| Formula | Symmetry | Case | Theory | Volume [A^3/atom] | measured |
|---|---|---|---|---|---|
| rhombohedral ordered CdSe0.5Te0.5 | R3m | - | DFT-PBE | 33.1 | - |
| rhombohedral Co1 La2 Ni1 S6 | R-3 | - | MACE-MPA-0 (machine-learned potential) | 18.8 | - |
| BeCo | Pm-3m | - | MACE-MPA-0 (machine-learned potential) | 8.7 | volume 8.85 Å³/atom (diffraction) |
| orthorhombic As4 F4 Ge3 Zn3 | Imm2 | - | DFT-PBE | 21.2 | - |
| hexagonal-diamond Ge | P63/mmc | - | GFN1-xTB (tight binding) | 24.3 | Ge (Fd-3m): volume 22.63 Å³/atom (diffraction) |
| Ti | Im-3m | - | DFT-PBEsol | 16.5 | volume 17.68 Å³/atom (298 K, diffraction) |
| In2AlN2As | P3m1 | - | DFT-PBEsol | 17.0 | - |
| rhombohedral Ag1 Cr1 Se2 | R3m | +0.5% biaxial strain in the (0001) plane | CHGNet 0.3.0 (machine-learned potential) | 21.5 | unstrained Ag1 Cr1 Se2 (R3m): volume 20.74 Å³/atom (300 K, diffraction) |
| Cd8Se3Te5 | Pm | Pm order with 46% unlike pairs | DFT (LDA) | 30.9 | - |
| orthorhombic Nb1 O5 Ta1 | Cmcm | - | PET-OMat-S (machine-learned potential) | 19.5 | - |
| rhombohedral Mn1 Se3 Sn1 | R3 | +1% uniaxial strain along [0001] | MACE-MPA-0 (machine-learned potential) | 25.0 | - |
| monoclinic C3 Ge1 O8 | C2 | - | DFT-PBEsol | 8.9 | - |